## Zn2Sb2O7 in C2/m, #12
DFT-HSE06 results
calculated band gap: 3.32 eV

## L12 Fe3Ga in Pm-3m, +2% uniaxial strain along [110], other dimensions held
DFT (LDA) results
mean density of states in a window of roughly ±0.2 eV centred on EF: 0.625 states/eV per atom
mean Fermi velocity ⟨vF⟩: 2.462 10⁵ m/s
electron spin polarization in an energy window around EF: -9.08 %
maximum local spin moment: 2.327 μB
observed: unstrained Fe3Ga (Fm-3m): ordered moment = 1.5 μB (for Fe, 298 K, site A)

## Na3GaI4 in I4/mmm, -1.5% uniaxial strain along [110]
DFT-r2SCAN results
atomic volume: 34.0 A^3/atom

## HfPtS4 in P1, #1
r2SCAN+rVV10 results
me*: 0.78 m_0

## La4PTe2O in P2/m, #10
DFT-PBEsol results
K0: 75 GPa

## SrMnPb in P4/nmm, #129
DFT-PBEsol results
remark: not the ground state; doubtful
E_MCA (positive: easy axis, negative: easy plane): -0.033 meV atom⁻¹
magnetocrystalline anisotropy energy per unit volume (positive values favor an easy axis): -0.190 MJ/m³

## Mg4RuCu3 in P4/mmm, #123, same cell size and shape as Mg4RuAg3
DFT-PBEsol results
mean density of states in a window of roughly ±0.2 eV centred on EF: 0.640 states/eV per atom

## Co3Ni3Ge2Si4 in Pm, #6
DFT-PBEsol results
atomic volume: 11.6 A^3/atom

## CdSn2Se2Te in Fmm2, on the lattice of GeSn2Se2Te
DFT-PBEsol results
mean distance to the closest neighbouring atom: 2.938 Å
⟨d⟩ from the Cd site to its 6 NNs: 2.959 Å

## NaAu3ZrSe2S2 in Cmm2, #35
DFT-PBEsol results
193 nm extinction coefficient: 1.364

## PbSrPBr in R3m, #160, +1.5% strain along the [1-100] axis, no transverse cell relaxation
r2SCAN+rVV10 results
calculated lowest direct band-gap energy E_dir: 1.668 eV

## MgCoPtIn in P4/mmm
DFT-r2SCAN results
mean density of states in a window of roughly ±0.4 eV centred on EF: 0.567 states/eV per atom

## Ag4CoAl5 in P4/mmm
MACE-MPA-0 (machine-learned potential) results
arithmetic mean of the Voigt and Reuss shear moduli: 23.91 GPa
VRH Young's modulus: 66.06 GPa
elastic tensor component C11: 139.9 GPa
elastic tensor component C12: 68.46 GPa
elastic tensor component C13: 77.72 GPa
elastic tensor component C33: 111.7 GPa

## BaGeS2O8 in R-3m, #166
DFT-PBEsol results
mh* (harmonic average over directions): 1.699 m_0

## Nb3Co in P4/mmm, #123
DFT-r2SCAN results
density ρ: 8.648 g/cc
mean distance to the closest neighbouring atom: 2.762 Å
cell parameter a: 4.479 Å
c: 3.231 Å
⟨d⟩ from the Co site to its 8 NNs: 2.762 Å

## CoPt3 in Pm-3m, #221, +1% strain along the [001] axis, no transverse cell relaxation
DFT-PBEsol results
mean density of states in a window of roughly ±0.2 eV centred on EF: 1.393 states/eV per atom
mean Fermi velocity ⟨vF⟩: 3.300 10⁵ m/s
electron spin polarization in an energy window around EF: -40.35 %
maximum local spin moment: 1.924 μB
E_MCA (positive: easy axis, negative: easy plane): 0.043 meV atom⁻¹
magnetocrystalline anisotropy energy per unit volume (positive values favor an easy axis): 0.490 MJ/m³
observed: CoPt3 (phase not stated): magnetic anisotropy constant = 0.38 MJ/m³ (uniaxial perpendicular Ku, polycrystalline MBE film grown on silica at 300 C); unstrained CoPt3 (Pm-3m): ordered moment = 1.64 μB (for Co, polarized neutron diffraction)

## TaMn3Pd12 in P4/mmm, #123
v2-sregTM results
mean density of states in a window of roughly ±0.4 eV centred on EF: 0.677 states/eV per atom
electron spin polarization in an energy window around EF: 0.53 %
maximum local spin moment: 4.002 μB

## ordered Nb0.75Ta0.25Mo in P4/mmm, #123
DFT-HSE06 results
formation energy per atom: -0.15 eV/atom

## ZrW2NbC4 in C2/m, +0.8% biaxial strain in the (001) plane
DFT-PBEsol results
mean density of states in a window of roughly ±0.2 eV centred on EF: 0.283 states/eV per atom
E_strained − E_unstrained: 2.983 meV atom⁻¹
direction-averaged in-plane stress σip (positive for tension): 5.513 GPa

## VRh7 in P-6m2, #187
DFT-PBEsol results
frequency of the lowest Γ-point optical mode (negative values denote imaginary frequencies): 104.8 cm-1

## Ca3Ga4Al2 in C2/m, #12
DFT-PBEsol results
mean density of states in a window of roughly ±0.2 eV centred on EF: 0.385 states/eV per atom

## Cu2HgGeSeTe3 in Cm, #8, +2.4% (001) biaxial strain
DFT-HSE06 results
remark: doubtful
calculated lowest direct band-gap energy E_dir: 0.255 eV

## W5Mo4 in I4/mmm, #139, +1.5% [110] uniaxial strain
DFT-PBEsol results
atomic volume: 15.7 A^3/atom

## La2Fe2CSi2 in C2/m
BEEF-vdW results
mean density of states in a window of roughly ±0.2 eV centred on EF: 0.496 states/eV per atom

## cristobalite-type GeO2 in P41212, #92, -2.4% strain along the [110] axis, no transverse cell relaxation
MACE-MPA-0 (machine-learned potential) results
E_strained − E_unstrained: 1.184 meV atom⁻¹
stress along the uniaxial loading direction (positive for tension): -1.009 GPa

## Cs2MgSnP2 in P-4m2, #115
DFT-PBEsol results
mean density of states in a window of roughly ±0.2 eV centred on EF: 0.398 states/eV per atom

## Ba2FeMoO6 in P4/mmm
PBEsol+DMFT results
calculated band gap: 0.00 eV

## Ti5S6Te4 in P3m1
HSE06+D3(BJ) results
calculated band gap: 0.00 eV

## Co2B3 in P63/mmc, #194
MACE-MPA-0 (machine-learned potential) results
remark: doubtful: it relaxed to a cell whose proportions differ from the given one's by over 8%
formation energy per atom: -0.16 eV/atom

## FeSbO4 in I41md, #109, spins antiparallel between neighbouring (001) planes
DFT-r2SCAN results
calculated band gap: 1.13 eV

## CaFe2B2 in I4/mmm, #139
SevenNet-l3i5 (machine-learned potential) results
elastic Debye temperature θD: 481.0 K

## SnSi8C in R3m, #160
PET-OMat-S (machine-learned potential) results
elastic tensor component C44: 32.07 GPa
polycrystalline Poisson's ratio ν (Hill average): 0.293
empirical Vickers hardness estimate: 5.876 GPa
longitudinal sound speed in the polycrystalline material: 6.641 km/s
transverse elastic wave velocity in the polycrystal: 3.596 km/s
elastic Debye temperature θD: 443.0 K